First-principles data

Within DFT-PBEsol, α-anhydrous beryllium sulfate is found to have a calculated band gap of 7.00 eV.
Within DFT (LDA), NiAl2 [P-3m1] is found to have a density of states within about 0.2 eV of the Fermi level of 0.404 states/eV per atom and a mean Fermi velocity of 6.048 10⁵ m/s.
When Sn (alpha (diamond cubic), Fd-3m) is measured, the highest zone-centre phonon is 196.7 cm⁻¹ (film, 300 K, Raman mapping). Within GFN1-xTB (tight binding), gray tin (elemental tin) (under uniaxial strain of +2% in the [111] direction, other dimensions fixed) (remark: without LO-TO splitting) is found to have a highest zone-center phonon frequency of 210 cm-1.
When Ba2MgWO6 (Fm-3m) is measured, the volume is 13.35 Å³/atom (diffraction). Within vdW-DF2, double perovskite Ba2MgWO6 [Fm-3m] is found to have a volume of 14.4 Å³/atom.
α-nickel sulphide was studied in PW91, where its density of states within about 0.2 eV of the Fermi level equals 0.617 states/eV per atom.
Within PET-OMAD-S (machine-learned potential), Al3As2Sb [I-4m2] (remark: without LO-TO splitting) is found to have a highest zone-center phonon frequency of 359 cm-1.
In experiments on BeTe (F-43m), the smallest direct gap is 4.1 eV (zinc blende, 300 K, optical reflection). Within HSE06@PBE, beryllium telluride (BeTe) [F-43m] is found to have a calculated smallest direct gap of 4.430 eV.
Within DFT-PBEsol, TaW2Nb [Pmmm] (on the lattice of TaW2Mo) (remark: without LO-TO splitting) is found to have a highest zone-center phonon frequency of 268 cm-1.
half-Heusler HfPtGe ((110) plane strained biaxially by +2%) was studied in DFT-PBEsol, where its density equals 12.70 g/cm³, its mean distance to the nearest neighbour equals 2.645 Å, its shortest distance from Hf to its first shell of neighbours equals 2.653 Å, its longest distance from Hf to its first shell of neighbours equals 2.681 Å and its strain normal to the (110) plane equals -1.758 %.
ordered Ta0.25Nb0.75 [P4/mmm] was studied in DFT-PBEsol, where its phonon-limited resistivity at 300 K equals 17.6 μΩ cm.
Within revTPSS, sodium titanium disulfide (NaTiS2) [R-3m] is found to have a density of states within about 0.2 eV of the Fermi level of 0.615 states/eV per atom and a mean Fermi velocity of 3.132 10⁵ m/s.
Within DFT-PBEsol, W3Ni [Pm-3m] is found to have a density of states within about 0.2 eV of the Fermi level of 0.804 states/eV per atom, a shear modulus (Hill average) of 87.62 GPa, a Young's modulus (Hill average) of 239.1 GPa, an elastic constant C11 of 342.1 GPa, an elastic constant C12 of 270.1 GPa and an elastic constant C44 of 156.6 GPa.
V3Sb [Pm-3n] (keeping the Nb3Sb lattice) was studied in DFT-PBEsol (remark: doubtful), where its density of states within about 0.2 eV of the Fermi level equals 0.828 states/eV per atom.
Within GW (G0W0@PBE), ScAlN2 [P-4m2] (-2.4% biaxial strain in the (001) plane) (remark: doubtful: the pseudopotential, basis or grid may have caused an error) is found to have a calculated smallest direct gap of 4.247 eV.
Within HSE06@PBE, ordered ZnS0.5Te0.5 [R3m] ((0001) plane strained biaxially by +0.75%) is found to have a calculated smallest direct gap of 1.135 eV.
Within DFT (LDA), lithium zirconium nitride (Li2ZrN2) [P-3m1] is found to have a volume of 9.7 Å³/atom.
When unstrained SnS2 (P-3m1) is measured, the smallest direct gap is 2.88 eV (optical measurement). berndtite (stannic sulfide) [P-3m1] (+1.6% biaxial strain parallel to (0001), zero out-of-plane strain) was studied in PBE+D3, where its calculated smallest direct gap equals 1.199 eV.
SrGaGeH [P3m1] was studied in DFT-r2SCAN, where its volume equals 19.2 Å³/atom.
HfZr2CN2 [P3m1] was studied in DFT-r2SCAN, where its phonon-limited resistivity at 300 K equals 16.0 μΩ cm.
Experimentally, unstrained Mg (P63/mmc) has a volume of 23.24 Å³/atom (diffraction). hcp elemental magnesium [P6_3/mmc] ((0001) plane strained biaxially by +3%) was studied in MEAM (force field), where its volume equals 24.1 Å³/atom.
Within PET-MAD-S 1.6 (machine-learned potential), WTaC2 [Pmm2] is found to have a volume of 11.0 Å³/atom.
Within DFT-HSE06, delafossite CuRhO2 [R-3m] is found to have a calculated smallest direct gap of 3.005 eV.
Experimentally, unstrained ZnO (wurtzite, P63mc) has a hole mass of 0.59 m_e. Within DFT-r2SCAN, zinc-blende ZnO ((001) plane strained biaxially by +1%) is found to have a hole mass (harmonic mean over directions) of 0.490 m_e, an energy relative to the unstrained cell of 0.775 meV/atom and a mean in-plane stress, positive in tension of 1.011 GPa.
As measured, unstrained AuIn2 (Fm-3m) has a volume of 22.91 Å³/atom (diffraction). AuIn2 [Fm-3m] ((111) plane strained biaxially by +2%) was studied in RPBE, where its volume equals 27.1 Å³/atom.